Calculated properties

[MACE-MPA-0 (machine-learned potential)] MoRuNiAl [P4mm]: volume = 14 Å³ per atom
[optB88-vdW] fluorite-type BaF2: volume = 20 Å³ per atom [experiment: volume = 19.86 Å³/atom (diffraction)]
[DFT (PBE)] antifluorite Li2Se, +0.8% strain applied along the [001] axis: volume = 18 Å³ per atom [experiment: unstrained Li2Se (Fm-3m): volume = 18.05 Å³/atom (diffraction)]
[DFT-LDA] orthorhombic S2Si [Ibam], -2.4% isotropic strain within the (100) plane: volume = 22 Å³ per atom [experiment: unstrained S2Si (Ibam): volume = 24.65 Å³/atom (diffraction)]
[MEAM (force field)] face-centered cubic Al, +1% strain applied along the [001] axis: volume = 17 Å³ per atom [experiment: unstrained Al (Fm-3m): volume = 16.60 Å³/atom (diffraction)]
[DFT (PBE)] InN2Y [R-3m]: volume = 14 Å³ per atom
[DFT (PBEsol)] Sc3BPb [Pm-3m]: volume = 20 Å³ per atom [experiment: volume = 19.75 Å³/atom (diffraction)]
[SCAN] LiI [P63/mmc]: volume = 27 Å³ per atom [experiment: LiI (Fm-3m): volume = 27.00 Å³/atom (diffraction)]
[DFT (PBEsol)] L12 Cu3Pt: volume = 12 Å³ per atom
[r2SCAN meta-GGA] B2 RuGa [Pm-3m], at 1.5 GPa: volume = 13 Å³ per atom [experiment: RuGa (Pm-3m) at ambient pressure: volume = 13.64 Å³/atom (diffraction)]
[r2SCAN meta-GGA] Al5CuTa2 [P4/mmm]: volume = 15 Å³ per atom
[DFT (PBE)] B2 AuY: volume = 23 Å³ per atom [experiment: volume = 22.54 Å³/atom (diffraction)]
[r2SCAN meta-GGA] MoRu [P-3m1]: volume = 15 Å³ per atom
[PBE+D3(BJ)] rocksalt CaO, at 15 GPa: volume = 12 Å³ per atom [experiment: CaO (Fm-3m) at ambient pressure: volume = 13.95 Å³/atom (298 K, diffraction)]
[DFT (PBEsol)] Al2PSb [R3m]: volume = 25 Å³ per atom
[DFT (PBEsol)] Se3TeZn4 [P-43m]: volume = 24 Å³ per atom
[r2SCAN meta-GGA] B1 CNb: volume = 11 Å³ per atom [experiment: volume = 11.16 Å³/atom (diffraction)]
[DFT (PBEsol)] zincblende CdTe [F-43m], +3.6% isotropic strain within the (001) plane: volume = 35 Å³ per atom [experiment: unstrained CdTe (F-43m): volume = 34.01 Å³/atom (diffraction)]
[revPBE+D3] zincblende CSi, +1% isotropic strain within the (110) plane: volume = 11 Å³ per atom [experiment: unstrained CSi (F-43m): volume = 10.35 Å³/atom (diffraction)]
[DFT (PBEsol)] MgO2Zn [P3m1], +4.5% strain applied along the [0001] axis: volume = 12 Å³ per atom
[DFT (PBEsol)] Cs3RbCl4 [Pm-3m]: volume = 40 Å³ per atom
[DFT-LDA] AgAl [P-3m1]: volume = 16 Å³ per atom [experiment: AgAl (R-3m): volume = 17.18 Å³/atom (diffraction)]
[PBEsol+D3(BJ)] AsB2Sb [P-4m2]: volume = 15 Å³ per atom
[r2SCAN meta-GGA] C2NbSi [P-4m2]: volume = 12 Å³ per atom